Calculated properties

crystal	space group	case	theory	remark	result	observed
WRuNi₂	#123	iridium replacing ruthenium (Ir_Ru), 1 in 8	DFT-r2SCAN	-	density of electronic states g(E) within roughly 0.4 eV on either side of the Fermi level 0.731 states/eV per atom	-
SiC₂N₄	#224	iridium replacing silicon (Ir_Si), 1 in 8	DFT-PBEsol	-	net spin magnetic moment per cell 1 Bohr magnetons; maximum spin magnetic moment on a single atom 0.399 Bohr magnetons	-
ZrSnS3Se	Cm	-	HSE06+D3	-	computed band gap 0.91 eV	-
Mg₃Rh₃In	#166	neutral antisite indium on the magnesium sublattice (In_Mg), 28-atom cell	DFT-PBEsol	-	density of electronic states g(E) within roughly 0.4 eV on either side of the Fermi level 0.282 states/eV per atom	-
ZrSnS₄	#8	ultrathin sheet, 2 layers	TM	-	computed band gap 0.50 eV	-
HfNi₂Si₂	#139	lithium replacing nickel (Li_Ni), 1 in 10	DFT-PBEsol	-	energy of substitution 0.98 eV	-
Ga₆Al₂P₇Sb	#1	neutral phosphorus vacancy (V_P) (site 5 of 7), 32-atom cell	DFT-r2SCAN	-	avg. 1NN radial relaxation around the defect (+ outward, − inward) -0.097 Å; maximum host-atom displacement Δr_max 0.521 Å	-
LaPu₂B₆C₃	#166	-	PET-OMat-S (machine-learned potential)	not the ground state	arithmetic mean of the Voigt and Reuss shear moduli 111.2 GPa; Hill-averaged Young's modulus 262.2 GPa; elastic stiffness c11 365.5 GPa; elastic stiffness c12 65.88 GPa; elastic stiffness c13 58.79 GPa; elastic stiffness c33 188.4 GPa	-
Ti₂GaC MAX phase	#194	hafnium replacing titanium (Hf_Ti), 1 in 16	r²SCAN-L	doubtful: it includes the strain energy of another functional's geometry	energy of substitution 0.15 eV	-
Sn₅O₆	#14	nitrogen replacing oxygen (N_O) (site 3 of 3), 4.17% N	optB86b-vdW	doubtful: the moment doesn't fit the electron count, so bands are partly filled on this k-mesh	net spin magnetic moment per cell 0.507 Bohr magnetons; maximum spin magnetic moment on a single atom 0.083 Bohr magnetons	-
YGa₃	#221	neutral antisite gallium on the yttrium sublattice (Ga_Y), 32-atom cell	DFT-PBEsol	doubtful	density of electronic states g(E) within roughly 0.4 eV on either side of the Fermi level 0.375 states/eV per atom	-
SrSn₃	#166	barium replacing strontium (Ba_Sr) (site 1 of 2), 1 in 8	DFT-r2SCAN	doubtful: the cells may differ in a second way, such as a distortion that only some of them made, so their differences needn't come from the stated change	density of electronic states g(E) within roughly 0.4 eV on either side of the Fermi level 0.387 states/eV per atom	-
Fe₃Pt₅Ni₂	#10	-	DFT-PBEsol	-	total magnetic moment per atom 1.21 μB/atom	-
YScN₂	#164	sulfur replacing nitrogen (S_N) (next to 6 Y), 1 in 24	DFT-r2SCAN	-	computed maximum bandgap in the neighbourhood of the Fermi energy 0.387 eV; computed gap between the highest occupied and lowest unoccupied levels 0.000 eV	-
rock-salt TaC	Fm-3m	Ge substituting for C, 1 in 27	DFT-HSE06	-	energy of substitution 4.50 eV	-
theta-tantalum nitride	#187	fluorine replacing nitrogen (F_N), 1 in 18	DFT-PBEsol	-	density of electronic states g(E) within roughly 0.4 eV on either side of the Fermi level 0.153 states/eV per atom	-
TaV₃Mo₄	#47	tungsten replacing vanadium (W_V) (site 1 of 2), 1 in 12	DFT-HSE06	doubtful: it includes the strain energy of another functional's geometry	energy of substitution 0.00 eV	-
CoNi₂Sn₄	#12	(001) surface plane, 10.0 Å film	DFT-r2SCAN	-	γ_surf 0.91 J m⁻²	-
TaSiP	#129	(100) surface plane, 5.1 Å film	DFT-PBEsol	-	computed band gap 0.00 eV	-
A15 Mo₃Pt	#223	-	DFT-PBEsol	-	density of electronic states g(E) within roughly 0.4 eV on either side of the Fermi level 0.956 states/eV per atom	-
YSc₂Ni₃	#123	-	DFT-HSE06	-	density of electronic states g(E) within roughly 0.2 eV on either side of the Fermi level 0.541 states/eV per atom	-
Ca₅LaN₄	#12	(010) surface plane, 3.6 Å film	DFT-r2SCAN	-	avg. NN distance rNN 2.238 Å; height difference between the highest and lowest nuclei in the film 2.931 Å; minimum nearest-neighbour distance 2.202 Å	-
Ba₂BiNbO₆	#15	calcium replacing barium (Ca_Ba) (site 2 of 2), 1 in 8	PET-OMat-S+D3(BJ) (machine-learned potential)	-	energy of substitution 0.18 eV	-
Ta₂NbW₄	#8	-	DFT-HSE06	-	density of electronic states g(E) within roughly 0.4 eV on either side of the Fermi level 0.557 states/eV per atom	-
LaAsO4	I41/a	Ge substituting for As, 1 in 4	r²SCAN+rVV10	-	energy of substitution 1.39 eV	-
Al₃InAsSb₃	#8	-	DFT-PBEsol	doubtful	static εr 14.7	-
Ta2AlC	Cmcm	-	DFT-PBEsol	-	volume per atom 14.1 Å^3/atom	-
thortveitite (scandium disilicate)	#12	-	DFT-PBEsol	-	length of lattice vector a 6.479 Å; b-axis lattice constant 8.488 Å; lattice constant c 4.695 Å	a = 6.503, b = 8.498, c = 4.682 Å (structure refinement, on the paper's own axes)
Y3Pt2Si3	Cmcm	Al substituting for Si (9-fold site), 1 in 18	DFT-r2SCAN	-	density of electronic states g(E) within roughly 0.4 eV on either side of the Fermi level 0.350 states/eV per atom	-
V₆SnGe	#200	neutral tin vacancy (Vac_Sn), 32-atom cell	WC	-	density of electronic states g(E) within roughly 0.4 eV on either side of the Fermi level 1.423 states/eV per atom	-
Mg3ZrPd4	P4/mmm	neutral Pd-on-Mg antisite (8-fold site), 32-atom cell	DFT-r2SCAN	-	avg. 1NN radial relaxation around the defect (+ outward, − inward) 0.032 Å; maximum host-atom displacement Δr_max 0.074 Å	-
HfZr₄C₅	#139	(110) surface plane, 9.3 Å film	DFT-HSE06	-	computed band gap 0.00 eV	-